orthorhombic CZSiS, at 2.5 GPa
functional: r2SCAN
lattice constant a: 7.242 Å
unit cell dimension b: 6.347 Å
lattice constant c: 6.069 Å
ρ: 4.152 g/cm³
average nearest-neighbor distance: 2.183 Å
d_min(Cu–first shell): 2.249 Å
experimental value: Cu2ZnSiS4 (orthorhombic wurtz-stannite, Pmn21) at ambient pressure: density 3.94 g/cm³ (observed); Cu2ZnSiS4 (Pmn21): a = 7.437, b = 6.4, c = 6.139 Å (296 K, diffraction, on the paper's own axes)

tetragonal Ge2HgNiY [I-4m2], +1.5% biaxial strain in the (001) plane
functional: WC
density of states N(E) averaged over approximately E_F ± 0.2 eV: 0.278 states/eV per atom

tetragonal zinc indium selenide (ZnIn2Se4) [P-42m], -1% biaxial strain in the (001) plane
functional: HISS
remark: without LO-TO splitting
highest Γ-point phonon frequency: 227 1/cm

orthorhombic AsInS4Zn [Imma]
functional: PBEsol
low-frequency dielectric constant: 23.5

orthorhombic Al2GaN3 [Immm], -1.6% uniaxial strain along [010]
functional: PBEsol
average volume per atom: 8.6 Å³/atom

PdGaSn [F-43m], on the lattice of PdAlSn
functional: PBEsol
minimum optical phonon frequency ω_min at the Γ point (imaginary modes negative): 139.6 1/cm

CsCl-type YZn, at 2 GPa
functional: LDA+SOC
calculated band gap: 0.00 eV
experimental value: YZn (Pm-3m) at ambient pressure: band gap 0 eV (a metal, no gap)

TaB [Cmcm], +1.6% biaxial strain in the (001) plane
functional: r2SCAN
density of states N(E) averaged over approximately E_F ± 0.2 eV: 0.215 states/eV per atom
mean magnitude of the group velocity on the Fermi surface: 6.532 10⁵ m/s
E(ε) − E(0): 10.60 meV atom⁻¹
mean biaxial stress (tension positive): 9.171 GPa

monoclinic MgSe3TeZn3 [Pm], on the lattice of CdZn3TeSe3
functional: r2SCAN
calculated smallest direct gap: 1.640 eV

ThIn2F6 [P-62m]
functional: rSCAN
remark: doubtful: it includes the strain energy of another functional's geometry
E_form: -3.27 eV/atom

rhombohedral Ca3S8SiSr3 [R-3m]
functional: PBEsol
bulk modulus B_0: 54 GPa

La6MnZnN2 [I4/mmm], +2.4% biaxial strain in the (110) plane
functional: HSE06
remark: doubtful
average volume per atom: 26.3 Å³/atom

Zn2ZrO4 [Pbam]
functional: rigid-ion Morse (force field)
minimum optical phonon frequency ω_min at the Γ point (imaginary modes negative): 61.81 1/cm

hexagonal AlC2SeTi4 [P-6m2]
functional: r2SCAN+SOC
average volume per atom: 13.7 Å³/atom

monoclinic AgAu2BrSe3Te [Cm]
functional: HSE06
remark: doubtful: it relaxed to a cell whose proportions differ from the given one's by over 8%
average volume per atom: 29.8 Å³/atom

RbTaOI3Br [P1]
functional: PBEsol
remark: doubtful
harmonic mean of the directional hole effective masses: 0.858 m0